[PBE] InGaAlP3 (Cm, monoclinic) (remark: without LO-TO splitting): highest zone-center phonon = 412 cm⁻¹
[MACE-MPA-0 (machine-learned potential)] Mg2SiO4 (dimagnesium silicate) (P-3m1, trigonal), uniaxial [0001] strain of +1% (remark: without LO-TO splitting): highest zone-center phonon = 902 cm⁻¹; vs lab value: unstrained Mg2SiO4 (spinel, Fd-3m): highest zone-centre phonon = 837 cm⁻¹ (powder, micro-Raman)
[PBEsol] TiS (titanium monosulphide) (P-6m2, hexagonal), uniaxial [0001] strain of +1% (remark: without LO-TO splitting): highest zone-center phonon = 383 cm⁻¹
[PBE] cubic perovskite RbMgF3 (Pm-3m) (remark: without LO-TO splitting): highest zone-center phonon = 363 cm⁻¹